Simulation summary

PW91 run on tetragonal lanthanum copper oxysulfide (P4/nmm, no. 129), biaxial ε_∥ = +1.5%, (110) plane (remark: doubtful) finished: mean electron mass = 0.60 m_e
LDA run on monoclinic hafnium trisulphide (P2_1/m, no. 11), biaxial ε_∥ = +3%, (001) plane (remark: doubtful) finished: hole mass (harmonic mean over directions) = 0.962 m_e
optB88-vdW run on hexagonal indium gallium telluride InGaTe2 (P-6m2, no. 187) finished: volume = 34.0 Å³/atom
PET-OMat-S (machine-learned potential) run on triclinic sodium manganese(III) oxide (P-1, no. 2), biaxial ε_∥ = -1.2%, (001) plane finished: volume = 11.1 Å³/atom; vs experiment: unstrained NaMnO2 (C2/m): volume = 10.70 Å³/atom (diffraction)
r2SCAN run on rh-indium sesquioxide finished: energy relative to the Pnma structure = -203.6 meV/atom
PBEsol run on orthorhombic CuInAsCl (I2_12_12_1, no. 24), biaxial ε_∥ = +1.2%, (001) plane finished: lattice constant a = 5.913 Å, lattice constant b = 6.170 Å, lattice constant c = 10.62 Å, density = 4.948 g/cm³, mean distance to the nearest neighbour = 2.417 Å, shortest distance from Cu to its first shell of neighbours = 2.328 Å
PBE run on tetragonal lanthanum nickel oxide La2NiO4 (I4/mmm, no. 139) finished: energy of formation = -2.62 eV/atom
PBE run on monoclinic indium gallium aluminum arsenide InGaAl5As7 (Cm, no. 8), [010] axis strained uniaxially by +1% finished: volume = 24.5 Å³/atom
PET-OMat-S (machine-learned potential) run on hexagonal Ti4AlC2Sn (P-6m2, no. 187) finished: volume = 14.5 Å³/atom
PBE run on trigonal Sn2GeS3 (P-3m1, no. 164) (remark: without LO-TO splitting) finished: top optical phonon = 230 cm-1
r2SCAN run on Co2PtNiSi4 (Pm), +2.4% uniaxial strain along [010], other dimensions held finished: mean distance to the nearest neighbour = 2.291 Å, shortest distance from Ni to its first shell of neighbours = 2.335 Å, longest distance from Ni to its first shell of neighbours = 2.855 Å
r2SCAN+D3(BJ) run on orthorhombic niobium tungsten molybdenum selenide NbW2MoSe8 (Pmm2, no. 25), biaxial ε_∥ = -0.75%, (010) plane (remark: doubtful: the average over energy may be far from the value at the Fermi level itself, and can even change the other way) finished: density of states within about 0.4 eV of the Fermi level = 0.237 states/eV per atom
PBEsol run on TaNO (C2/m) finished: energy of formation = -2.00 eV/atom
r2SCAN+rVV10 run on monoclinic Li4GeSiSe6 (Cm, no. 8) finished: computed band gap = 1.88 eV
PBE run on tetragonal tin bismuth telluride SnBi2Te4 (I-4m2, no. 119), [001] axis strained uniaxially by -1% finished: mean transverse strain = 0.036 %
PBEsol run on monoclinic indium gallium aluminum phosphide In4GaAlP6 (Cm, no. 8), [100] axis strained uniaxially by -3% finished: mean electron mass = 0.10 m_e
r2SCAN run on Li2HOI (Pnma) finished: computed smallest direct gap = 4.929 eV
PBEsol run on rhombohedral Ru4SiGe3 (R3, no. 146) finished: density = 9.787 g/cm³, mean distance to the nearest neighbour = 2.423 Å, lattice constant a = 6.812 Å, lattice constant c = 8.237 Å, mean distance from the Ru site to its 13 nearest neighbours = 2.744 Å
HSE06@PBE run on Ge2As2Te5 (P-3m1) finished: computed band gap = 0.52 eV
PBE+D3(BJ) run on monoclinic HfPtSe2Te2 (Pm, no. 6), lattice fixed to that of HfZrSe2Te2 finished: density of states within about 0.2 eV of the Fermi level = 0.210 states/eV per atom
MACE-MPA-0 (machine-learned potential) run on orthorhombic PtNiGeSi (Pmc2_1, no. 26) finished: bulk modulus = 144 GPa
r2SCAN run on orthorhombic zirconium tungsten silicide ZrWSi2 (Pmmm, no. 47) finished: density of states within about 0.2 eV of the Fermi level = 0.515 states/eV per atom, mean Fermi velocity = 5.871 10⁵ m/s
MS2 run on Mo4Se7S, two-dimensional structure (remark: doubtful) finished: electron affinity = 3.86 eV
r2SCAN run on trigonal Cd6Se5Te (P3m1, no. 156) finished: mean electron mass = 0.09 m_e
PBE run on orthorhombic AuAsF4 (Cmmm, no. 65) (remark: doubtful: it includes the strain energy of another functional's geometry) finished: energy of formation = -1.31 eV/atom
LDA+U run on trigonal manganese diiodide (P-3m1, no. 164), P = 8 GPa (remark: not the ground state) finished: lowest optical phonon at the zone centre (negative if imaginary) = 93.09 cm⁻¹
SCAN run on theta-tantalum mononitride finished: energy of formation = -1.29 eV/atom; vs experiment: TaN (B35 type, P6/mmm): formation enthalpy = -1.28 eV/atom (298 K)
PBEsol run on In2AgCuCl8 (P-4), on the lattice of Sc2AgCuCl8 finished: mean distance to the nearest neighbour = 2.349 Å, mean distance from the In site to its 4 nearest neighbours = 2.381 Å
PBE run on B2 BePd (Pm-3m, no. 221) finished: computed band gap = 0.00 eV
MACE-MPA-0 (machine-learned potential) run on low cristobalite (silicon dioxide) finished: volume = 15.5 Å³/atom; vs experiment: volume = 14.27 Å³/atom (diffraction)
r2SCAN run on zinc blende SiGe, P = 2 GPa finished: density = 4.016 g/cm³, mean distance to the nearest neighbour = 2.382 Å, shortest distance from Si to another atom = 2.382 Å
PBE run on rhombohedral RbO3Cl (R3m, no. 160) finished: density = 2.867 g/cm³, mean distance to the nearest neighbour = 1.821 Å, lattice constant a = 6.068 Å, lattice constant c = 9.205 Å, mean distance from the Cl site to its 3 nearest neighbours = 1.511 Å; vs experiment: density = 3.184 g/cm³ (293 K), a = 6.092, c = 8.129 Å (KBrO3 type)